DFT results

Q: What does HSE06@PBE give for a neutral O vacancy (V_{O}) (site 4 of 6) in trigonal MgO₆Zn₅ (P3m1, trigonal) (36-atom supercell)?
A: The calculated maximum gap around the Fermi energy is 2.308 eV and the calculated E_gap (HOMO-LUMO) is 2.308 eV.

Task: estimate the DFT-PBE result for a (10-10) film of LiCl (about 14 Å thick).
Answer: lattice parameter a 3.933 Å, b 6.285 Å, avg. NN distance r_NN 2.333 Å and thickness d from the bottommost to the topmost atom 11.39 Å

Task: estimate the DFT (r2SCAN) result for the zinc blende indium mononitride(110) surface (7.1 Å slab).
Answer: E_vac − E_VBM 5.39 eV

Q: What does DFT-PBEsol give for cubic ordered Ba₀.₇₅Sr₀.₂₅ (Fm-3m, cubic)?
A: The D(E) averaged from about 0.4 eV below to about 0.4 eV above E_F is 1.444 states/eV per atom, the shear modulus (VRH average) is 6.13 GPa, the Young's modulus E in the Hill approximation is 15.26 GPa, the ΔE_mix vs. Im-3m Ba and Im-3m Sr is 3.770 meV atom⁻¹, the VRH Poisson's ratio is 0.245 and the polycrystalline longitudinal elastic wave velocity v_l is 2.221 km s⁻¹.

Q: What does DFT (LDA) give for hexagonal IPW (P6₃mc, hexagonal) (remark: doubtful: it includes the strain energy of another functional's geometry)?
A: The ΔE_f is -0.06 eV per atom.

Q: What does DFT (LDA) give for monoclinic PtS₂Se₂Sn (C2/m, monoclinic) (remark: doubtful)?
A: The D(E) averaged from about 0.2 eV below to about 0.2 eV above E_F is 0.070 states/eV per atom.

Q: What does DFT-PBEsol give for the monoclinic PdRuSi₂(001) surface (P2₁, monoclinic) (4.7 Å slab)?
A: The avg. NN distance r_NN is 2.411 Å, the distance between the top and bottom atomic planes of the slab is 3.028 Å and the minimum nearest-neighbour distance is 2.391 Å.

Q: What does DFT-PBE give for the trigonal Cd₂S₃Zn(11-20) surface (P3m1, trigonal) (8.1 Å slab)?
A: The avg. NN distance r_NN is 2.405 Å, the distance between the top and bottom atomic planes of the slab is 6.680 Å and the minimum nearest-neighbour distance is 2.282 Å.

Task: estimate the PBE+D4 result for a sheet of hexagonal GaS (gallium monosulfide) (P-6m2, hexagonal) (layer count 4).
Answer: E_vac − E_VBM 5.70 eV
When GaS (P63/mmc) is measured, the ionisation energy is 6.5 eV (ultraviolet photoemission in ultrahigh vacuum).

Q: What does DFT (LDA) give for As substituting for Se in Sc2CuS3Se (P-6m2) (1 in 4) (remark: doubtful: it includes the strain energy of another functional's geometry)?
A: The substitution energy is 1.85 eV.

Task: estimate the DFT-PBE result for monoclinic ordered Ge₀.₅Sn₀.₅O₂ (P2₁, monoclinic).
Answer: ω_max(Γ) of the simulation cell 857.6 cm⁻¹

Task: estimate the DFT-PBE result for the L11 CuNi(11-20) surface (R-3m, rhombohedral) (3.8 Å slab) (remark: doubtful).
Answer: D(E) averaged from about 0.2 eV below to about 0.2 eV above E_F 1.021 states/eV per atom